First-principles data

When 2H-WSe2 is calculated with GFN1-xTB (tight binding) (remark: doubtful: it relaxed to a cell whose proportions differ from the given one's by over 8%), the volume is 18.8 Å³/atom. In experiments on WSe2 (P63/mmc), the volume is 20.26 Å³/atom (diffraction).

We ran DFT (PBEsol) on Hf5Pt3 in P-4m2 and found that its volume is 18.2 Å³/atom.

We ran PET-OMat-S (machine-learned potential) on AgCuZnAl in P4mm (remark: doubtful: it relaxed to a cell whose proportions differ from the given one's by over 8%) and found that its volume is 14.7 Å³/atom.

We ran DFT (PBEsol) on rhombohedral ScGa2Al2N5 in R3m and found that its volume is 11.6 Å³/atom.